Compound, Space group, Case, Functional, Remark, Theoretical band gap [eV], measured
triclinic C₂₂H₁₂N₂O₂S, "P1̄, No. 2", -, HSE06+D3(BJ), -, 1.55, -
monoclinic InCuSeS, "Cc, No. 9", "P1-ordered, unlike-pair fraction 67%", HSE, -, 1.03, "InCuSeS (alloy, I-42d): band gap 1.2 eV"
trigonal GaCuP₂Se₆, "P3̄1c, No. 163", -, HSE06+D3(BJ), -, 1.15, -
3R-Lu₂CCl₂, -, -, r2SCAN+D3(BJ), -, 1.21, -
triclinic Sn₂Te₃, "P1, No. 1", -, LDA, -, 0.21, -
rhombohedral BiBa₂Br, "R3̄m, No. 166", -, HSE, -, 1.46, -
cubic C₄H₆AuF₆N₂P, "Pa3̄, No. 205", -, rVV10, doubtful: the cell may not be fully relaxed, 4.40, -
orthorhombic SeO₂ (selenium dioxide), "P2₁2₁2₁, No. 19", at 2 GPa, r2SCAN+D3(BJ), -, 3.79, -